Within r2SCAN meta-GGA, orthorhombic Sc₂RhIr₁₁Sn₂B₂ (Pmm2, no. 25) is found to have a formation energy of -0.49 eV/atom.
Within r2SCAN+rVV10, Zn3O2Se (P42/mnm) is found to have a calculated least direct gap of 1.29 eV.
orthorhombic ZnPdScF₇ (P2₁2₁2, no. 18) was studied in r2SCAN meta-GGA, where its calculated band gap equals 1.50 eV.
Within HSE06 hybrid DFT, monoclinic BaLaYHfO₆ (P2₁, no. 4) is found to have a calculated band gap of 5.98 eV.
rhombohedral SrSi₉ (0001) (R-3m, no. 166) (alternative slab cut) was studied in r2SCAN meta-GGA, where its surface energy equals 1.29 J/m2.
Within r2SCAN meta-GGA, Pa2GeS (P4/mmm) is found to have a volume of 23.0 Å³/atom.
Within r2SCAN+rVV10, tetragonal YBiO (P4/mmm, no. 123) (spin-paired calculation) is found to have a formation energy of -2.44 eV/atom.
Within r2SCAN meta-GGA, ZnAl2Se4 (C2/m) is found to have a volume of 21.4 Å³/atom. In the lab, ZnAl2Se4 (I-4) shows a volume of 23.58 Å³/atom (diffraction).
Li2FeO3 (C2/m) was studied in r2SCAN+U, where its formation energy equals -1.86 eV/atom.
Within r2SCAN meta-GGA, tetragonal CaRu₂O₅ (P4₂/mnm, no. 136) is found to have a volume of 11.8 Å³/atom.
Within r2SCAN+rVV10, triclinic Mg₃SiPN₅ (P1, no. 1) is found to have a magnetic moment of 0.00 μB/atom.
cubic CsAuSn₂ (Fd-3m, no. 227) was studied in r2SCAN meta-GGA, where its volume equals 34.6 Å³/atom.
Within AMSET (on r2SCAN's bands), rhombohedral Mg₂HgCdTe₄ (R3m, no. 160) is found to have a mobility of electrons in the cell of 432.3 cm²/(V s) and a mobility of holes in the cell of 106.0 cm²/(V s).
orthorhombic MnFe₆Ga₆ (Immm, no. 71) was studied in r2SCAN meta-GGA, where its volume equals 13.7 Å³/atom.
moganite-type aluminum phosphate was studied in HSE06 hybrid DFT, where its calculated band gap equals 7.71 eV. In the lab, AlPO4 (phase not stated) shows an optical gap of 8.1 eV.
Within r2SCANh, monoclinic Li₅GaS₄ (P2₁/m, no. 11) is found to have a magnetic moment of 0.00 μB/atom.
Within r2SCAN meta-GGA, cubic LiCoTe (F-43m, no. 216) is found to have a magnetic moment of 0.67 μB/atom.
orthorhombic SnSb₂O₇ (C222₁, no. 20) was studied in r2SCAN+rVV10, where its density equals 6.72 g/cm³ and its cohesive energy equals 4.47 eV/atom.
Within r2SCAN meta-GGA, TaFeB (P-62m) is found to have a shear modulus of 186 GPa and a Young's modulus of 452 GPa.
orthorhombic Mn₂FeAs (Pmmm, no. 47) was studied in r2SCAN meta-GGA, where its formation energy equals -0.15 eV/atom.
Al2S3 (I-42d) was studied in r2SCAN meta-GGA, where its volume equals 47.7 Å³/atom.
Within r2SCAN meta-GGA, the (3-2-12) surface of TaMn2Fe6 (R-3) is found to have a surface energy of 2.39 J/m2.
Within r2SCAN+rVV10, orthorhombic Ag₂InSbO₆ (Pnma, no. 62) is found to have a formation energy of -1.06 eV/atom.
Sc16MgIrGa6Al8 (Fm-3m) was studied in DFT (PBEsol), where its bulk modulus equals 84 GPa.